| Compound | Symmetry | System | lab value | Method | Result |
|---|---|---|---|---|---|
| ZrTiSSe3 | Pm | +1.5% strain along [001], no Poisson relaxation | - | DFT-HSE06 | calculated E_g (direct) 0.791 eV |
| ScBiO3 | C2/m | - | - | DFT-r2SCAN | calculated E_g (direct) 3.258 eV |
| TlF (thallium monofluoride) | Pbcm | - | - | DFT-HSE06 | calculated E_g (direct) 3.861 eV |
| CuNbO3 | R-3 | - | CuNbO3 (C2/m): smallest direct gap = 2.09 eV (powder, diffuse reflectance) | DFT-HSE06 | calculated E_g (direct) 2.299 eV; median ħω of optical transitions 3.862 eV |
| SrTaH7 | P21/m | at 9 GPa | - | HSEsol | calculated E_g (direct) 2.037 eV |
| HfSe2 (hafnium(IV) selenide) | Pa-3 | - | HfSe2 (1T, P-3m1): smallest direct gap = 2.02 eV (reflectivity) | r2SCAN+D3(BJ) | calculated E_g (direct) 0.478 eV |
| 1T-titanium disulphide | - | uniaxial strain ∥ [0001]: +1% | - | HSE06+D3(BJ) | calculated E_g (direct) 1.150 eV |
| Hf4SnS9Se | P3m1 | - | - | HSE06+D3 | calculated E_g (direct) 2.202 eV; reciprocal of the direction-averaged inverse hole effective mass 0.318 m_e |
| orthorhombic perovskite magnesium titanium trioxide | - | - | MgTiO3 (geikielite, R-3): band gap = 3.7 eV | DD-r2SCANH | calculated E_g (direct) 4.482 eV |
| SiBi4Te7 | P-3m1 | biaxially strained by +1.5% in the (0001) plane | - | LC-ωPBE | calculated E_g (direct) 4.662 eV |
| CsRbK2Sr4Bi4 | I4mm | biaxially strained by +1.6% in the (001) plane | - | DD-PBE0 | calculated E_g (direct) 1.320 eV; median ħω of optical transitions 3.460 eV |
| InSc3O6 | Cm | - | - | DFT-HSE06 | calculated E_g (direct) 5.342 eV |
| Cs2BaF4 | I4/mmm | - | - | RS-DDH | calculated E_g (direct) 9.445 eV |
| La2GeBr2 | P-3m1 | in the unit cell of La2SiBr2 | - | MVS | calculated E_g (direct) 0.796 eV |
| PbMgSSe | R-3m | - | - | SCAN+rVV10 | calculated E_g (direct) 1.344 eV |
| LiYO2 | P4/nmm | - | - | mBEEF | calculated E_g (direct) 2.300 eV |